fcc Pd, +1.5% biaxial strain in the (001) plane by r2SCAN meta-GGA → density of states within about 0.2 eV of the Fermi level 2.036 states/eV per atom, mean Fermi velocity 2.924 10⁵ m/s, Drude plasma energy (mean over directions) 7.298 eV, Drude plasma energy (in the basal plane) 7.310 eV, Drude plasma energy (along c) 7.274 eV, resistivity times mean free path, ρλ (mean over directions) 4.391 10⁻¹⁶ Ω m² [experiment: unstrained Pd (Fm-3m): plasma energy = 6.5 eV (crystalline, Drude range up to 0.16 eV, damping 0.16 eV, optical), plasma energy = 5.46 eV (Drude fit by eye to infrared optical constants), plasma energy = 5.5 eV]
Ti2CN [R-3m] by DFT (PBEsol) → density of states within about 0.2 eV of the Fermi level 0.323 states/eV per atom, mean Fermi velocity 6.118 10⁵ m/s, Drude plasma energy (mean over directions) 6.246 eV, Drude plasma energy (in the basal plane) 6.297 eV, Drude plasma energy (along c) 6.141 eV, resistivity times mean free path, ρλ (mean over directions) 8.600 10⁻¹⁶ Ω m²
NbTaMo [I4mm] by DFT (PBEsol) → density of states within about 0.2 eV of the Fermi level 0.875 states/eV per atom, mean Fermi velocity 5.282 10⁵ m/s, Drude plasma energy (mean over directions) 7.244 eV, Drude plasma energy (in the basal plane) 7.741 eV, Drude plasma energy (along c) 6.130 eV, resistivity times mean free path, ρλ (mean over directions) 6.455 10⁻¹⁶ Ω m²
B2 YMg, +2.4% uniaxial strain along [110], other dimensions held by DFT (PBEsol) → density of states within about 0.2 eV of the Fermi level 1.253 states/eV per atom, mean Fermi velocity 2.914 10⁵ m/s, Drude plasma energy (mean over directions) 3.803 eV, resistivity times mean free path, ρλ (mean over directions) 11.39 10⁻¹⁶ Ω m², energy relative to the unstrained cell 4.178 meV/atom, uniaxial stress, positive in tension 2.024 GPa
SnCu$_{3}$ [Fm$\bar{3}$m], on the lattice of Cu3Al by r2SCAN meta-GGA → density of states within about 0.2 eV of the Fermi level 0.176 states/eV per atom, mean Fermi velocity 13.92 10⁵ m/s, Drude plasma energy (mean over directions) 8.523 eV, resistivity times mean free path, ρλ (mean over directions) 9.259 10⁻¹⁶ Ω m²
C16 Zr2Ni [I4/mcm], on the lattice of Zr2Si by WC → density of states within about 0.2 eV of the Fermi level 1.121 states/eV per atom
face-centered cubic Ir, +3% biaxial strain in the (001) plane, other dimensions held by r2SCAN meta-GGA → density of states within about 0.2 eV of the Fermi level 0.966 states/eV per atom, mean Fermi velocity 7.598 10⁵ m/s, Drude plasma energy (mean over directions) 10.18 eV, Drude plasma energy (in the basal plane) 10.24 eV, Drude plasma energy (along c) 10.04 eV, resistivity times mean free path, ρλ (mean over directions) 3.886 10⁻¹⁶ Ω m² [experiment: Ir (Fm-3m): product of resistivity and mean free path = 3.8 10⁻¹⁶ Ω m² (film, 295 K, by Fuchs' model, Fuchs-Sondheimer fit of resistivity against thickness)]
NbTaC$_{2}$ [P$\bar{6}$m2] by rSCAN → density of states within about 0.2 eV of the Fermi level 0.422 states/eV per atom, mean Fermi velocity 6.270 10⁵ m/s
FeSi-type AlPt by DFT (PBEsol) → density of states within about 0.2 eV of the Fermi level 0.210 states/eV per atom, shear modulus (Hill average) 81.15 GPa, Young's modulus (Hill average) 214.9 GPa, elastic constant C11 320.0 GPa, elastic constant C12 145.8 GPa, elastic constant C44 77.42 GPa
CuIrW$_{2}$ [Pmm2] by DFT-LDA → density of states within about 0.2 eV of the Fermi level 0.644 states/eV per atom, mean Fermi velocity 4.061 10⁵ m/s
LaAg3B2 [P6/mmm], on the lattice of LaRh3B2 by DFT (PBE) → density of states within about 0.2 eV of the Fermi level 0.491 states/eV per atom
rock-salt ScS [Fm-3m], +3% biaxial strain in the (111) plane, other dimensions held by RPBE → density of states within about 0.2 eV of the Fermi level 0.615 states/eV per atom, mean Fermi velocity 6.358 10⁵ m/s, Drude plasma energy (mean over directions) 5.954 eV, Drude plasma energy (in the basal plane) 5.959 eV, Drude plasma energy (along c) 5.945 eV, resistivity times mean free path, ρλ (mean over directions) 9.438 10⁻¹⁶ Ω m²
MgSb$_{2}$ [I4/mcm] by r2SCAN meta-GGA → density of states within about 0.2 eV of the Fermi level 0.435 states/eV per atom
IrO2 [P42/mnm], at 3 GPa by DFT-LDA → density of states within about 0.2 eV of the Fermi level 0.445 states/eV per atom
CdAg$_{2}$Mg [Fm$\bar{3}$m], on the lattice of MgAg2Zn by DFT-LDA → density of states within about 0.2 eV of the Fermi level 0.239 states/eV per atom, mean Fermi velocity 14.17 10⁵ m/s
TaMo [Pm-3m] by DFT (PBEsol) → density of states within about 0.2 eV of the Fermi level 0.590 states/eV per atom, mean Fermi velocity 8.015 10⁵ m/s, Drude plasma energy (mean over directions) 8.176 eV, resistivity times mean free path, ρλ (mean over directions) 6.670 10⁻¹⁶ Ω m²
Cd$_{2}$SrSb$_{2}$ [P$\bar{3}$m1] by AM05 (remark: doubtful) → density of states within about 0.2 eV of the Fermi level 0.022 states/eV per atom
BiNa [P4/mmm] by DFT-LDA (remark: doubtful: the k-mesh, or the interpolation on it, may be too coarse) → density of states within about 0.2 eV of the Fermi level 0.372 states/eV per atom
Ti$_{2}$WTa [F$\bar{4}$3m] by DFT (PBEsol) → density of states within about 0.2 eV of the Fermi level 1.762 states/eV per atom, mean Fermi velocity 3.638 10⁵ m/s, spin polarisation near the Fermi level 0.02 %, shear modulus (Hill average) 49.67 GPa, Young's modulus (Hill average) 136.6 GPa, elastic constant C11 237.8 GPa
Hf$_{2}$Si [I4/mcm] by r2SCAN meta-GGA → density of states within about 0.2 eV of the Fermi level 0.362 states/eV per atom
rocksalt LaS [Fm$\bar{3}$m] by r2SCAN meta-GGA → density of states within about 0.2 eV of the Fermi level 0.551 states/eV per atom, mean Fermi velocity 7.276 10⁵ m/s, Drude plasma energy (mean over directions) 5.830 eV, resistivity times mean free path, ρλ (mean over directions) 11.28 10⁻¹⁶ Ω m²
NbWC$_{2}$ [Imm2] by DFT (PBE) → density of states within about 0.2 eV of the Fermi level 0.580 states/eV per atom, mean Fermi velocity 3.304 10⁵ m/s
PtCu2Al [Fm-3m] by LDA+SOC → density of states within about 0.2 eV of the Fermi level 0.324 states/eV per atom, mean Fermi velocity 9.819 10⁵ m/s
bcc Hf by DFT (PBE) → density of states within about 0.2 eV of the Fermi level 1.754 states/eV per atom, mean Fermi velocity 4.176 10⁵ m/s
CsCl-type SiRu [Pm-3m] by PBEsol+SOC → density of states within about 0.2 eV of the Fermi level 0.130 states/eV per atom
tr3-CaSi$_{2}$, +1.2% uniaxial strain along [11-20] by DFT (PBE) → density of states within about 0.2 eV of the Fermi level 0.233 states/eV per atom, mean Fermi velocity 4.073 10⁵ m/s, Drude plasma energy (mean over directions) 2.422 eV, resistivity times mean free path, ρλ (mean over directions) 40.53 10⁻¹⁶ Ω m²
AlB2-type TaB$_{2}$, -3% biaxial strain in the (11-20) plane, other dimensions held by r2SCAN meta-GGA → density of states within about 0.2 eV of the Fermi level 0.288 states/eV per atom, mean Fermi velocity 9.684 10⁵ m/s, Drude plasma energy (mean over directions) 9.694 eV, resistivity times mean free path, ρλ (mean over directions) 5.630 10⁻¹⁶ Ω m², energy relative to the unstrained cell 42.22 meV/atom, mean in-plane stress, positive in tension -26.62 GPa
Cu$_{2}$NbTi [Pmmm] by WC → density of states within about 0.2 eV of the Fermi level 0.907 states/eV per atom, mean Fermi velocity 3.940 10⁵ m/s
Pd$_{2}$YSi$_{2}$ [I4/mmm] by r2SCAN meta-GGA → density of states within about 0.2 eV of the Fermi level 0.456 states/eV per atom, Drude plasma energy (mean over directions) 5.567 eV, Drude plasma energy (in the basal plane) 4.720 eV, Drude plasma energy (along c) 6.958 eV, resistivity times mean free path, ρλ (mean over directions) 11.32 10⁻¹⁶ Ω m², resistivity times mean free path, ρλ (in the basal plane) 15.13 10⁻¹⁶ Ω m²
NiCoSi$_{2}$ [P4/mmm] by WC → density of states within about 0.2 eV of the Fermi level 0.527 states/eV per atom, mean Fermi velocity 4.145 10⁵ m/s
Al$_{2}$RuLi [Fm$\bar{3}$m] by DFT-LDA → density of states within about 0.2 eV of the Fermi level 0.371 states/eV per atom, mean Fermi velocity 7.490 10⁵ m/s, shear modulus (Hill average) 67.11 GPa, Young's modulus (Hill average) 173.4 GPa, elastic constant C11 181.4 GPa, elastic constant C12 117.9 GPa
Pd2In3 [P-3m1] by rev-vdW-DF2 → density of states within about 0.2 eV of the Fermi level 0.312 states/eV per atom